Ba2CrPaO6 in No. 225 / DFT-r2SCAN / volume per atom: 15 A^3/atom
Ac2PtGe in No. 225 / DFT-r2SCAN / magnetization M: 0.0 Bohr magnetons per atom
HoThAsSe in No. 123 / DFT-r2SCAN / incompressibility: 97 GPa
NiOsAl2 in No. 139 / DFT-r2SCAN / volume per atom: 13 A^3/atom
FeVO4 in No. 63 / DFT-r2SCAN / volume per atom: 12 A^3/atom; vs lab value: volume 11.86 Å³/atom (diffraction)
K2W3Mo3Te6 in No. 6, no spin / r2SCAN+rVV10 / density: 5.07 g cm⁻³ / atomization energy per atom: 4.67 eV/atom
Li16Mn6SeO23 in No. 8 / r2SCAN+U (remark: the magnetic order is undecided) / magnetization M: 0.4 Bohr magnetons per atom
Zr5GeSb3 in No. 193 / DFT-PBE / volume per atom: 21 A^3/atom